DFT results

Zn4S3Se in Cm, neutral S vacancy (site 1 of 6), 32-atom cell, from the pure elements; r²SCAN; defect formation energy 4.08 eV
scandium bismuth oxide Sc6BiO12 in R-3; MACE-MPA-0 (machine-learned potential) (remark: without LO-TO splitting); highest phonon wavenumber at q = 0 (without LO–TO splitting) 642 1/cm
MoCrP4 in Cm; HSEsol; calculated bandgap 0.00 eV
W2B (ditungsten boride) in I4/mcm; PBEsol; cell parameter a 5.538 Å; unit-cell edge length c 4.748 Å; vs experiment: a = 5.564, c = 4.74 Å (tabulated value quoted from Samsonov et al.)
Sn3SiGe4 in Amm2; LAK; near-Fermi-level density of states (DOS, window half-width ≈ 0.4 eV) 0.050 states/eV per atom
TiNbMo2 intermetallic in Fm-3m, (1 1 0) facet, 4.5 Å thick film; r²SCAN; E_vac − E_F 4.52 eV
Ti4AuC2Sb in P-6m2; HSE06; near-Fermi-level density of states (DOS, window half-width ≈ 0.2 eV) 0.425 states/eV per atom
MnC2O6 in R-3, sheet, 4 ML; LDA; calculated bandgap 1.17 eV
calcium palladium nitride Ca4Pd2N in I4/mmm, V_N^0, calculated in a cell of 35 atoms; HSE06; near-Fermi-level density of states (DOS, window half-width ≈ 0.4 eV) 0.392 states/eV per atom
MgY2O4 in Imma, Zr substituting for Y (6-fold site), 1 in 8; HSE12 (remark: doubtful); total spin moment m_s of the cell 0.250 μ_B; maximum atom-resolved spin moment 0.107 μ_B
yttrium silicide YSi3 in I4/mmm, Sc_Y (17-fold site), 1/8 substitution; PBEsol; ΔE_sub 0.42 eV
W5Mo4 intermetallic in I4/mmm, (1 0 0) facet, 14.1 Å thick film; HSE06; E_vac − E_F 3.96 eV
hafnium silicide Hf5Si3 in P63/mcm; HISS; near-Fermi-level density of states (DOS, window half-width ≈ 0.4 eV) 0.341 states/eV per atom
MnGa2O4 in C2/m, (110) surface, 5.7 Å film; HSE06 (remark: not the ground state); magnetization M 0.71 Bohr magnetons per atom
eulytite (bismuth orthosilicate); HSE06 (remark: doubtful: it includes the strain energy of another functional's geometry); E_form -2.04 eV atom⁻¹
cadmium mercury sulfide CdHg2S3 in I-4m2, (1 0 0) facet, 4.1 Å thick film; HSE06; ionization potential 6.19 eV
magnesium cadmium zinc oxide MgCd2Zn4O7 in Cm, V_Cd^0 (site 2 of 2), calculated in a cell of 42 atoms; HSE06; calculated largest gap near E_F 2.211 eV; calculated energy separation between the highest filled and lowest empty states 0.000 eV; total spin moment m_s of the cell 2 μ_B; maximum atom-resolved spin moment 0.128 μ_B
cubic Y2O3 in Ia-3, Pb substituting for Y (site 1 of 2), 1 in 16; vdW-DF-cx (remark: doubtful: it includes the strain energy of another functional's geometry); ΔE_sub 7.54 eV
La3Co2Sn7 intermetallic in P2/m, Sn_Co^0, calculated in a cell of 24 atoms; r²SCAN; mean outward NN displacement Δr around the defect 0.248 Å; maximum host-atom displacement 0.552 Å
sodium lead iodide Na2PbI4 in Cmmm; PBEsol; average high-frequency dielectric constant 4.425; orientationally averaged refractive index in the long-wavelength limit 2.103
Pt4PdCu4 in I4/mmm; PBEsol; lowest zone-centre optic mode frequency (negative when imaginary) 64.01 1/cm
HfGe2Si3N8 in C2/m, In_Si (6-fold site), 1/6 substitution; r²SCANh; calculated energy separation between the highest filled and lowest empty states 0.000 eV
Ag9Cu intermetallic in P4/mmm, (1 1 0) facet, 8.1 Å thick film; HSE06 (remark: doubtful: it includes the strain energy of another functional's geometry); E_surf 0.86 J m⁻²
Pb4CdSTe4(11-20) surface in R-3m, 6.6 Å thick film; HSE06; ionization potential 4.86 eV
cerium nickel phosphide CeNi2P2 in I4/mmm, (1 0 0) facet, 3.9 Å thick film; PBEsol; ⟨d_NN⟩ 2.309 Å; geometric slab thickness excluding atomic radii 2.079 Å; separation of the closest pair of atoms 2.199 Å
SrGeV2O8(1 0 0) surface in C2/m, 8.4 Å thick film; HSE06; ionization potential 7.41 eV
tungsten titanium molybdenum telluride W2TiMoTe8 in Pmm2, Cu_i^0, calculated in a cell of 24 atoms; r²SCAN-L; near-Fermi-level density of states (DOS, window half-width ≈ 0.4 eV) 0.311 states/eV per atom
Sc2SiS(11-20) surface in R-3m, 9.2 Å thick film; PBEsol; E_vac − E_F 3.93 eV
Cd5STe4 in Cm; r²SCAN; cell parameter a 7.838 Å; lattice parameter b 22.76 Å; unit-cell edge length c 4.540 Å
fcc ruthenium monohydride(1 1 0) surface, 11.2 Å thick film; HSE06 (remark: doubtful: it includes the strain energy of another functional's geometry); E_surf 2.49 J m⁻²
MgZn5S5Se in P3m1, V_Zn^0 (site 5 of 5), calculated in a cell of 36 atoms; PBEsol (remark: doubtful); total spin moment m_s of the cell 0.499 μ_B; maximum atom-resolved spin moment 0.122 μ_B
Ba3Se2Po in P-3m1, (10-10) surface, 4.1 Å film; PET-MAD-S 1.6+D3(BJ) (machine-learned potential); E_surf 0.74 J m⁻²